First-principles data

## Al2InSc3N6 (P4mm), +1.6% biaxial strain in the (001) plane, other dimensions held
PBE results
lowest ω_opt(Γ) (< 0 if imaginary): -169.8 cm-1

## YTaO4 (I-4m2)
PBE results
remark: doubtful
electron band mass: 0.50 m_0

## Co3Hf3Ge2Si (P-6)
PET-OMat-S (machine-learned potential) results
stiffness matrix element C44: 113.6 GPa
ν (Hill average): 0.299
longitudinal wave speed cL in a polycrystal: 5.008 km/s
S-wave velocity of the polycrystalline material: 2.680 km/s
Debye characteristic temperature from elastic data: 361.6 K

## thortveitite-type Sc2Si2O7, +1% biaxial strain in the (001) plane
PBE results
atomic volume: 11.9 Å3/atom
lab value: unstrained Sc2Si2O7 (C2/m): volume 11.47 Å³/atom (diffraction)